First-principles data

[RPA+ on r²SCAN's orbitals] zinc-blende SZn, diffusion of interstitial ruthenium, net charge 0, unpaired electrons: 2 (remark: this method missed its lab check): migration barrier in all three dimensions = 0.71 eV
[DFT-r2SCAN] ZrGeTe [P4/nmm]: V/N = 23.9 Å³ per atom [measured: volume 21.42 Å³/atom (diffraction)]
[DFT-HSE06] beta-Ga2O3, carbon on the oxygen site adjacent to an oxygen vacancy: association energy (positive = bound) for Fermi level in the middle of the gap = -0.27 eV, association energy (positive = bound) for Fermi level at the conduction band minimum = 0.68 eV, association energy (positive = bound) for neutral pair from neutral constituents = 0.49 eV
[DFT-r2SCAN] P2Sc3 (101) [Pnma], outermost layer P (out of Sc2P), subsurface 2 Sc (out of Sc2P) and ScP: shift of the outer P atoms toward the vacuum, relative to the slab midplane = -0.28 Å
[r²SCAN with HSE06 band edges] F2O4Pb2S [C2/c], fluorine self-interstitial, in the growth that favours it most (remark: further charges may be stable): formation energy (EF = Eg/2) = -0.34 eV
[r²SCAN with HSE06 band edges] KNaNdO5Ta [P4/nmm], zirconium on the neodymium site (remark: further charges may be stable): number of unpaired spins in the +1 charge state (4f electrons not counted) = 0.00, number of unpaired spins in the 0 charge state (4f electrons not counted) = 1
[r²SCAN+rVV10] Au2Br11Cs3 (010) [P21/c], outermost layer Br, subsurface Cs: E − E_VBM of occupied surface states = 0.46 eV, unoccupied surface-state position below the conduction band edge = 0.32 eV, mean tensile surface stress (τ11 + τ22)/2 = 0.1 N/m
[DFT-r2SCAN] milotaite (PdSbSe), (210) face, outermost layer 2 Sb, subsurface 2 Pd: mean tensile surface stress (τ11 + τ22)/2 = 1.1 N/m
[DFT-r2SCAN] Al18Mg3Mo2 (111) [Fd-3m], outermost layer 3 Al, subsurface 3 Al and Mg and, on the other side, outermost layer 6 Al, subsurface 3 Al: surface energy averaged over both terminations = 1.11 J m⁻², average of the principal surface stresses (mean of both faces, tension positive) = 1.7 N/m
[DFT-r2SCAN] AsGa, magnesium on the gallium site adjacent to nitrogen on the arsenic site: association energy (positive = bound) for Mg_Ga[-] + N_As[0] → (Mg_Ga-N_As)[-] = 0.84 eV
[DFT-HSE06] titanite-type AlCaFO4Si (110), outermost layer Ca, subsurface O, from the bulk band edges: E_vac − E_CBM = -1.92 eV
[DFT-HSE06] calcite CCaO3 (10-14), outermost layer O, subsurface CaCO, from the bulk band edges: E_vac − E_CBM = 0.32 eV
[DFT-r2SCAN] hexagonal Ga2S3 (10-10) [P61], outermost layer Ga, subsurface Ga3S6, from the bulk band edges: ionization potential (IP) = 6.07 eV
[r²SCAN+rVV10] Cl2NbS2 (110) [C2/m], outermost layer Cl, subsurface S: shift of the outer Cl atoms toward the vacuum, relative to the slab midplane = 0.45 Å
[DFT-r2SCAN] B3BiO6 [Pca21], neutral boron vacancy, site 4a at 0.0 0.82 0.08, B-rich: formation energy = 9.62 eV
[r²SCAN with HSE06 band edges] OZn, manganese at an interstitial site (remark: further charges may be stable): number of unpaired electrons (q = +4) = 3, number of unpaired electrons (q = +3) = 4, number of unpaired electrons (q = +2) = 5